- Ga4TeSeS2 (space group Pm, No. 6), free-standing 2D crystal, 2-layer slab: r2SCAN+D3(BJ) (remark: doubtful) ionization energy 5.33 eV
- SrPtZn (space group P-62m), (10-10) surface, 18.8 Å film: HSE density of states within about 0.2 eV of the Fermi level 0.256 states/eV per atom
- HfZr4C4N (space group I4/mmm, No. 139), (110) surface, slab thickness = 9.3 Å: HSEsol (remark: doubtful: it includes the strain energy of another functional's geometry) surface energy 1.83 J/m²
- HfNb2IrO8 (space group Cmmm, No. 65): HSE (remark: doubtful: it includes the strain energy of another functional's geometry) formation energy -2.47 eV per atom
- yttrium oxyorthogermanate (space group C2/c, No. 15), silicon-on-oxygen substitution (site 5 of 5), 1 out of 20: r2SCAN+rVV10 calculated widest gap near the Fermi level 1.858 eV, calculated gap between filled and empty levels 1.254 eV
- Eu2OI2 (space group Ibam, No. 72), sulfur-on-oxygen substitution, 1 out of 6: GGA-PBEsol net spin moment of the cell 84 μB, largest spin moment on one atom 6.690 μB
- SnPtS3Se (space group Cm, No. 8), free-standing 2D crystal, 2-layer slab: rVV10 cleavage energy 0.43 J/m²
- W2Mo3S10 (space group Cm, No. 8), free-standing 2D crystal, 2-layer slab: HSE06+D3(BJ) electron affinity 4.10 eV
- CeMnNi4 (space group F-43m, No. 216), barium-on-cerium substitution, 1 out of 4: r²SCAN (remark: doubtful: it includes the strain energy of another functional's geometry) substitution energy 3.13 eV
- FePt5Zn4 (space group P4/mmm, No. 123), (110) surface, slab thickness = 4.0 Å: GGA-PBEsol work function 5.00 eV
- AgBSe2, germanium-on-boron substitution in a sheet, 1 out of 8: HSE (remark: doubtful) electron affinity 4.72 eV
- LaAg8Zn4 (space group C2/m, No. 12), neutral interstitial silver, calculated in a cell of 26 atoms: HISS density of states within about 0.4 eV of the Fermi level 0.298 states/eV per atom
- In4BiTe2 (space group I4_1/amd, No. 141), tin-on-bismuth substitution, 1 out of 4: PET-OMAD-S (machine-learned potential) substitution energy -0.03 eV
- CoNiAs (space group F-43m, No. 216): PET-OMat-S (machine-learned potential) volume 13.2 Å³ per atom
- V2Cu5Ni (space group P-4m2, No. 115): DFT-LDA (remark: doubtful: it includes the strain energy of another functional's geometry) energy of mixing from VNi3 and VCu3 in the I4/mmm structure 18.15 meV/atom
- CoNi4 (space group I4/m, No. 87), (110) surface, slab thickness = 3.9 Å: r²SCAN surface energy 2.66 J/m²
- fluorite-type barium fluoride, lutetium-on-barium substitution, 1 out of 8: GGA-PBEsol substitution energy 1.95 eV
- MnCu2Al Heusler alloy (space group Fm-3m, No. 225): GGA-PBEsol density of states within about 0.4 eV of the Fermi level 0.375 states/eV per atom, spin polarisation near the Fermi level -13.74 %, largest spin moment on one atom 3.336 μB; vs measured: ordered moment 3.7 μB (for Mn, 77 K, neutron diffraction)
- In5PAs3Sb (space group C2, No. 5), sulfur-on-arsenic substitution (site 2 of 3), 1 out of 9: HSE (remark: doubtful: it includes the strain energy of another functional's geometry) substitution energy 0.42 eV
- Sc4RuCu2Ga (space group R-3m, No. 166), neutral gallium vacancy defect, calculated in a cell of 32 atoms: TM density of states within about 0.4 eV of the Fermi level 0.671 states/eV per atom
- MgBiS2Br, thin (100)-oriented layer, ~13 Å thick, indexed on the ordered crystal's axes, outermost Bi replaced by La: HSE ionization energy 4.09 eV
- Sc2In3GaN6 (space group C2/m, No. 12), (100) surface, slab thickness = 14.4 Å: GGA-PBEsol surface energy 1.88 J/m²
- TiTa6W5 (space group Immm, No. 71): r²SCAN density of states within about 0.4 eV of the Fermi level 0.846 states/eV per atom
- MgCdZn3Te5 (space group Cm, No. 8), (010) surface, slab thickness = 8.8 Å: PET-OMAD-S (machine-learned potential) surface energy 0.29 J/m²
- Zr2N (space group P-3m1, No. 164): HSE density of states within about 0.4 eV of the Fermi level 0.570 states/eV per atom
- CrAl12 (space group Im-3), (001) surface, 7.5 Å film: rMS-RPBEl work function 3.91 eV
- Ru3CuAl2 (space group P-3m1, No. 164), (10-10) surface, slab thickness = 10.9 Å: HSE (remark: doubtful: it includes the strain energy of another functional's geometry) surface energy 2.33 J/m²
- PbSi5Ge6 (space group P3m1, No. 156), neutral germanium vacancy defect (site 2 of 6), calculated in a cell of 36 atoms: r2SCAN+rVV10 density of states within about 0.4 eV of the Fermi level 0.168 states/eV per atom
- TaWV2S8 (space group Pmm2, No. 25): rVV10 density of states within about 0.4 eV of the Fermi level 0.471 states/eV per atom, spin polarisation near the Fermi level -11.71 %, largest spin moment on one atom 1.035 μB
- Mo3VTe8 (space group Pmm2, No. 25), neutral interstitial vanadium, calculated in a cell of 24 atoms: PBEsol+DMFT largest lasting moment of a d shell in the paramagnet 0.695 μB, largest instantaneous moment of a d shell 1.968 μB
- Ti2TaRu3 (space group Cmmm), (010) surface, 13.0 Å film: vdW-DF3-opt1 work function 4.71 eV
- cesium tribromide (space group Pnma, No. 62), selenium-on-bromine substitution (4-fold site), 1 out of 24: DFT-LDA net spin moment of the cell 1 μB, largest spin moment on one atom 0.448 μB